With r2SCAN meta-GGA, we obtain for MnVFeO4 (C2/c, no. 15) a net magnetic moment μ of 0.3 μB/atom.

With vdW-DF-C09, we obtain for Mn3Ni3Sn2 (Amm2, no. 38) (-1.2% biaxial strain parallel to (001)) a net magnetic moment μ of 0.8 μB/atom. Measurements on unstrained Ni1.5Mn1.5Sn (alloy, Fm-3m) find a saturation moment per atom of 1 μB (3 K, SQUID M(H) extrapolated from 7 T to zero field).

With r2SCAN meta-GGA, we obtain for AgMnGe2O6 (P2) a net magnetic moment μ of 0.0 μB/atom.

With DFT (PBEsol), we obtain for FeCuBC (Amm2, no. 38) (remark: not the ground state) a net magnetic moment μ of 0.3 μB/atom.

Calculations on CoPt2Ni (Pmmm, no. 47) (-3% biaxial strain parallel to (001)) with DFT (PBEsol) yield a net magnetic moment μ of 0.8 μB/atom.

Calculations on MnZnO2 (P3m1) (spins alternating (0001) planes) with PBE+U yield a net magnetic moment μ of 0.0 μB/atom.

Calculations on MnS (I-4m2, no. 119) (+2% biaxial strain parallel to (001)) with PBE+U yield a net magnetic moment μ of 0.0 μB/atom.

Calculations on CoCu (Pmm2, no. 25) with DFT (PBEsol) yield a net magnetic moment μ of 0.8 μB/atom.

Calculations on Ag2MnSn (Fm-3m) (on the lattice of Ni2MnSn) with DFT (PBEsol) yield a net magnetic moment μ of 0.9 μB/atom.

Calculations on CuBiVO4 (P4322) with r2SCAN meta-GGA yield a net magnetic moment μ of 0.1 μB/atom.

Calculations on CuFeOTe (P3m1, no. 156) with HSE03 (remark: not the ground state) yield a net magnetic moment μ of 1.1 μB/atom.

With DFT-LDA, we obtain for CoCu2Al3 (P4/mmm, no. 123) a net magnetic moment μ of 0.0 μB/atom.

With HSE03, we obtain for CdCoF4 (Cmmm, no. 65) (AFM stacking of FM (010) layers) a net magnetic moment μ of 0.0 μB/atom.

With revTPSS, we obtain for Fe5Pt3 (Im-3m, no. 229) a net magnetic moment μ of 2.0 μB/atom.

With r2SCAN meta-GGA, we obtain for LuNi5 (P6/mmm, no. 191) a net magnetic moment μ of 0.3 μB/atom.

With revPBE, we obtain for VN (Fm-3m, no. 225) (in the NbN lattice) a net magnetic moment μ of 0.7 μB/atom.

With DFT (PBEsol), we obtain for Co2Ni2Cu (R-3m, no. 166) (+3% biaxial strain parallel to (0001)) a net magnetic moment μ of 0.9 μB/atom.

Calculations on Sc2VCo2Si3 (Cmcm) with DFT (PBE) yield a net magnetic moment μ of 0.3 μB/atom.

Calculations on Fe2CoNi (P4/mmm, no. 123) with r2SCAN meta-GGA yield a net magnetic moment μ of 2.2 μB/atom.

With DFT (PBEsol), we obtain for CrCoAs (P4/nmm, no. 129) a net magnetic moment μ of 0.7 μB/atom.

With r2SCAN+rVV10, we obtain for Ta3NbCo8 (R3m) (+3% biaxial strain in the (0001) plane) a net magnetic moment μ of 1.1 μB/atom.

Calculations on TiV2NbO8 (Pmmm, no. 47) (at a pressure of 20 GPa) with DFT (PBE) yield a net magnetic moment μ of 0.2 μB/atom.

With DFT-LDA, we obtain for PtPdFe2 (P4mm, no. 99) a net magnetic moment μ of 1.5 μB/atom.

Calculations on VSnS4 (Cmmm, no. 65) (at a pressure of 3 GPa) with DFT (PBE) yield a net magnetic moment μ of 0.2 μB/atom.